Computed values

Formula & Space group & Theory & Result & lab value \\
\hline
Li$_{2}$SiTeO$_{6}$ & No. 5 & DFT (r2SCAN) & enthalpy of formation -2.04 eV atom⁻¹ & - \\
Mn$_{2}$MoO$_{5}$ (manganese molybdenum oxide) & No. 141 & r2SCAN+U & mass per unit volume 4.18 g/cm^3 & - \\
Li$_{7}$Ni$_{2}$As$_{3}$ (lithium nickel arsenide) & No. 156 & DFT (r2SCAN) & shear elastic modulus 47 GPa; tensile modulus 113 GPa & - \\
Ti$_{2}$H$_{3}$ (titanium hydride) & No. 224 & DFT (PBE) & mass per unit volume 3.91 g/cm^3; energy above the convex hull of competing phases 11 meV/atom; atomization energy per atom 3.91 eV atom⁻¹; Fermi-level density of states 0.77 per eV per atom & - \\
AlMnCa$_{2}$AsO$_{3}$ & No. 129 & DFT (r2SCAN) & mass per unit volume 4.31 g/cm^3; energy above the convex hull of competing phases 26 meV/atom; atomization energy per atom 5.32 eV atom⁻¹ & - \\
Ba$_{2}$PtN$_{2}$ (barium platinum nitride) & No. 139 & DFT (r2SCAN) & maximum local magnetic moment 0.49 μ_B; net magnetization 0.00 T & - \\
Mg$_{2}$Zr$_{5}$O$_{12}$ (magnesium zirconium oxide) & No. 1 & DFT (PBE) & magnetic moment per atom 0.00 Bohr magnetons per atom & - \\
Sr$_{3}$SbBr$_{3}$ & No. 221 & HSEsol & theoretical E$_{g}$ 2.14 eV & - \\
hexagonal cadmium hydroxide & - & r2SCAN+D4 & mass per unit volume 4.97 g/cm^3; energy above the convex hull of competing phases -25 meV/atom & density 4.79 g/cm³ (given as specific gravity) \\
BeP$_{2}$O$_{4}$F$_{4}$ & No. 92 & hybrid DFT (HSE06) & theoretical smallest direct gap 8.29 eV & - \\
B2 CoFe & No. 221 & DFT (PBE) & volume per atom 11.5 Å³ per atom & volume 11.66 Å³/atom (diffraction) \\
FeSrBO$_{4}$ & No. 173 & r2SCAN+U & mass per unit volume 4.17 g/cm^3; energy above the convex hull of competing phases 90 meV/atom & - \\